{"compound": "hafnium palladium phosphide HfPdP", "space_group": "P-62m, no. 189", "system": "in the HfPdAs lattice", "method": "DFT (PBEsol)", "density of states within about 0.2 eV of the Fermi level [states/eV per atom]": 0.559}
{"compound": "indium bismuth selenide In2BiSe", "space_group": "R-3m, no. 166", "method": "r2SCAN meta-GGA", "density [g/cm³]": 7.704, "mean distance to the nearest neighbour [Å]": 3.007, "lattice constant a [Å]": 4.240, "lattice constant c [Å]": 21.50, "mean distance from the Se site to its 6 nearest neighbours [Å]": 2.980}
{"compound": "potassium actinium bismuth selenide K2AcBiSe4", "space_group": "P2/m, no. 10", "method": "DFT (PBEsol)", "remark": "doubtful", "electron effective mass [electron masses]": 0.29}
{"compound": "Zr2AuNiCu2In2", "space_group": "P-4m2, no. 115", "method": "r2SCAN+rVV10", "density of states within about 0.2 eV of the Fermi level [states/eV per atom]": 0.219}
{"compound": "SO3", "space_group": "P6322", "experiment": "SO3 (Pna21): volume 14.49 Å³/atom (diffraction)", "method": "PET-MAD-S 1.6+D3(BJ) (machine-learned potential)", "volume [Å³ per atom]": 7.3}
{"compound": "lead niobium oxide Pb3Nb2O8", "space_group": "R-3m, no. 166", "method": "SG4", "calculated smallest direct gap [eV]": 3.159}
{"compound": "vanadium telluride V3Te4", "space_group": "C2/m, no. 12", "system": "shear strain of +1.5% between the [100] and [010] directions", "method": "DFT (PBEsol)", "mean distance to the nearest neighbour [Å]": 2.639, "shortest distance from Te to its first shell of neighbours [Å]": 2.597, "longest distance from Te to its first shell of neighbours [Å]": 2.872}
{"compound": "TiPt2S3Se3", "space_group": "P3m1, no. 156", "method": "SCAN+rVV10", "density of states within about 0.2 eV of the Fermi level [states/eV per atom]": 0.093}
{"compound": "Sn4Se3Te", "system": "two-dimensional crystal, in the Ge4Se3Te lattice", "method": "HSE06 hybrid DFT", "remark": "doubtful: the cells may differ in a second way, such as a distortion that only some of them made, so their differences needn't come from the stated change", "electron affinity [eV]": 3.20}
{"compound": "Ir5CoAl4", "space_group": "P4/mmm", "method": "BEEF-vdW", "density of states within about 0.2 eV of the Fermi level [states/eV per atom]": 0.495, "spin polarisation near the Fermi level [%]": -56.34, "largest spin moment on one atom [μB]": 2.029}
{"compound": "scandium platinum antimonide ScPt5Sb", "space_group": "P4/mmm, no. 123", "method": "LAK", "remark": "doubtful: it includes the strain energy of another functional's geometry", "formation energy [eV per atom]": -0.80}
{"compound": "BiNS2F6", "space_group": "Cmmm", "system": "+1.5% shear strain between [100] and [010]", "method": "HSE06+D3", "calculated band gap [eV]": 3.07}
{"compound": "Na2SiMoN4", "space_group": "I-4, no. 82", "system": "in the Na2GeMoN4 lattice", "method": "PET-OMat-S (machine-learned potential)", "elastic constant C44 [GPa]": 65.87, "Poisson's ratio (Hill average)": 0.195, "longitudinal speed of sound in a polycrystal [km/s]": 6.379, "transverse speed of sound in a polycrystal [km/s]": 3.927, "elastic Debye temperature [K]": 529.1}
{"compound": "C5H8F4N2O", "space_group": "C2/c, no. 15", "method": "HSE06+D3(BJ)", "calculated smallest direct gap [eV]": 6.439}
{"compound": "K2MnCl4Br2", "space_group": "I4/mmm, no. 139", "system": "-1.2% strain applied along the [001] axis", "method": "r2SCAN meta-GGA", "remark": "doubtful", "hole mass (harmonic mean over directions) [m_e]": 1.163}
{"compound": "cobalt nitride Co6N", "space_group": "P-31m, no. 162", "system": "FM ordering", "method": "MGGAC", "density of states within about 0.2 eV of the Fermi level [states/eV per atom]": 0.825, "spin polarisation near the Fermi level [%]": -56.33, "largest spin moment on one atom [μB]": 1.926}
{"compound": "Ti4MnMoNi2 intermetallic", "space_group": "P4/mmm, no. 123", "method": "OFR2", "calculated band gap [eV]": 0.00}
{"compound": "LaPdCuZn", "space_group": "R3m", "system": "-1.5% biaxial strain in the (0001) plane", "method": "DFT (PBEsol)", "volume [Å³ per atom]": 19.1}
{"compound": "hafnium iron platinum silicide HfFePtSi2", "space_group": "I-4m2, no. 119", "method": "r2SCAN meta-GGA", "volume [Å³ per atom]": 14.5}
{"compound": "rhombohedral Cr2Se3", "system": "under biaxial strain of -1% in the (0001) plane", "method": "optB86b-vdW", "magnetic moment [μB per atom]": 1.20}
{"compound": "nickel selenide Ni2Se3", "space_group": "R-3m, no. 166", "method": "vdW-DF-cx", "volume [Å³ per atom]": 16.8}
{"compound": "LiH4PCO3", "space_group": "P21/c, no. 14", "method": "DFT-LDA", "calculated smallest direct gap [eV]": 5.929}
{"compound": "Mo3Pt3Co2 intermetallic", "space_group": "Pmm2, no. 25", "method": "DFT (PBEsol)", "magnetic moment [μB per atom]": 0.36}
{"compound": "HfMoS2Te2", "space_group": "P-6m2, no. 187", "method": "optPBE-vdW", "density of states within about 0.2 eV of the Fermi level [states/eV per atom]": 0.604}